When IrNi$_{2}$Si$_{4}$ (R$\bar{3}$m, no. 166) is calculated with PBEsol, the bulk modulus B is 179 GPa.
We ran PBEsol on AlVO$_{4}$ (I4$_{1}$/amd, no. 141) and found that its bulk modulus B is 196 GPa.
We ran HSE06 on Se (Pm$\bar{3}$m, no. 221) and found that its bulk modulus B is 82 GPa. Experimentally, Se (phase not stated) has a bulk modulus of 9.1 GPa (measurement temperature between 1 and 300 K).
We ran EAM (force field) on ZrPtAu$_{7}$ (Imm2, no. 44) and found that its bulk modulus B is 146 GPa.
We ran BEEF-vdW on PbHg3Te4 (P-43m) and found that its bulk modulus B is 26 GPa.
When Mg$_{2}$Y$_{2}$O$_{5}$ (P6$_{3}$/mmc, no. 194) is calculated with r2SCAN, the bulk modulus B is 128 GPa.
We ran HSE06 on Sc$_{2}$O$_{3}$ (P6$_{3}$/mmc, no. 194) (on the lattice of Ga2O3) and found that its bulk modulus B is 351 GPa. Measurements on unstrained Sc2O3 (Ia-3) find a bulk modulus of 189 GPa (powder, equation of state).
We ran PET-OMat-S (machine-learned potential) on Au$_{3}$AgIn$_{2}$ (P3m1, no. 156) and found that its bulk modulus B is 78 GPa.
When ZrNi$_{7}$ (P$\bar{6}$m2, no. 187) is calculated with EAM (force field), the bulk modulus B is 159 GPa.
When CaRhCoP$_{2}$ (I$\bar{4}$m2, no. 119) is calculated with PBEsol, the bulk modulus B is 130 GPa.
We ran SevenNet-0 (machine-learned potential) on SnHg$_{3}$S$_{4}$ (Pmm2, no. 25) and found that its bulk modulus B is 44 GPa.
When K$_{2}$PbCl$_{4}$ (C2/m, no. 12) (on the lattice of Rb2PbCl4) is calculated with PBEsol, the bulk modulus B is 7 GPa.